tungstenite (WS₂) (space group P6₃/mmc), neutral S vacancy defect (VS), 24-atom cell, W-rich growth conditions; vdW-DF-cx (remark: doubtful: it includes the strain energy of another functional's geometry); energy of formation 2.10 eV
ordered Sn₀.₂Ge₀.₈Se₀.₄Te₀.₆ (space group Cm), (010) slab, slab thickness = 4.1 Å; DFT-PBEsol; surface energy 0.28 J/m2
SnPtS₄ (space group C2/m); hybrid DFT (HSE06); calculated lowest direct band-gap energy E_dir 2.072 eV
ZrVWC₂ (space group R3m), (11-20) slab, slab thickness = 9.3 Å; DFT (r2SCAN); electron work function 3.47 eV
ordered Ga₀.₅Al₀.₅Te (space group P3m1); PBE+D3(BJ); volume per atom 30.0 Å^3/atom
Hf₂ZrS₆ (space group C2/m); HSE06@PBE; calculated lowest direct band-gap energy E_dir 1.921 eV
ScVSi4 (space group F222), (110) surface, 8.4 Å film; vdW-DF-C09; calculated VBM–CBM gap 0.00 eV
Al2PAs (space group R3m), Zn substituting for Al (next to 1 As and 3 P), under -1.2% of biaxial strain in the (0001) plane ({111} on the underlying cubic axes), 1 in 14; DFT-PBEsol; lattice parameter a 3.894 angstrom; lattice constant c 19.51 angstrom; avg. dopant–NN distance (4 neighbors) 2.381 angstrom; change in cell volume per atom 0.311 %
Hf3Zn2CoGa3 (space group P-6); DFT-PBEsol; volume per atom 15.9 Å^3/atom
Ti3HfCN3 (space group R3m); DFT-PBE; lattice parameter a 3.084 angstrom; lattice constant c 30.05 angstrom
Co3Sn2S2 (space group R-3m); mBJ; max. atomic spin moment m_s 1.122 μ_B; vs expt.: ordered moment 0.3 μB (rhombohedral shandite, for Co, earlier transport measurements as cited)
MnZnSe₂ (space group P-3m1), (10-10) slab, slab thickness = 9.8 Å; DFT-PBEsol; mean density of states in a window of roughly ±0.2 eV centred on E_F 0.303 states/eV per atom; spin polarisation near the Fermi level -5.15 %; max. atomic spin moment m_s 4.059 μ_B
cubic BaSnO₃ (space group Pm-3m), K dopant on a Ba site (KBa), doped with 12.5% potassium; DFT-PBE; lattice parameter a 4.172 angstrom; avg. dopant–NN distance (12 neighbors) 3.004 angstrom; change in cell volume per atom -0.198 %
VCrP2Se8 (space group C2); hybrid DFT (HSE06); max. atomic spin moment m_s 3.203 μ_B
Co₂Al₅ (space group C2/m); PET-OMat-S (machine-learned potential); enthalpy of formation -0.34 eV per atom; vs expt.: Co2Al5 (P63/mmc): formation enthalpy -70 kcal/mol (298 K)
RuGe₂, (111) slab, ~14 Å thick; DFT (LDA); mean density of states in a window of roughly ±0.2 eV centred on E_F 0.640 states/eV per atom
ScAlO₃ (space group R3c), (11-20) slab, slab thickness = 5.1 Å; r2SCAN+D3(BJ); ionization potential 6.72 eV
PdTe₂ (space group P-3m1), (10-10) slab, slab thickness = 17.7 Å; WC; electron work function 4.72 eV
CdNiCl₄ (space group C2/m), two-dimensional structure, 1 ML; rVV10; cleavage energy E_cl 0.27 J/m2
CdCl2 (space group Pnnm), (001) surface, 3.9 Å film; rSCAN; electron affinity χ 4.30 eV
HfSSe (space group P2₁/m); WC; calculated VBM–CBM gap 0.50 eV
TaCrMoC3 (space group P3m1), under +1% of biaxial strain in the (0001) plane; DFT-PBE; lattice parameter a 3.124 angstrom; lattice constant c 7.282 angstrom
ZrTiSi2 (space group Pmc21), (010) surface, 5.2 Å film; PET-OMat-S (machine-learned potential); surface energy 2.13 J/m2
rhombohedral BiAlO₃ (space group R3c), (11-20) slab, slab thickness = 10.7 Å; DFT-PBEsol; ionization potential 5.93 eV